DFT results

r2SCAN gives NaCl-type plutonium monoantimonide ((001) biaxial strain, ε = +1.5%) a cell volume per atom of 32.5 Å3/atom. When unstrained PuSb (Fm-3m) is measured, the volume is 30.39 Å³/atom (diffraction).
LDA predicts that Sr3Ta2TiO9 (P-3m1) has an E_f of -3.57 eV atom⁻¹.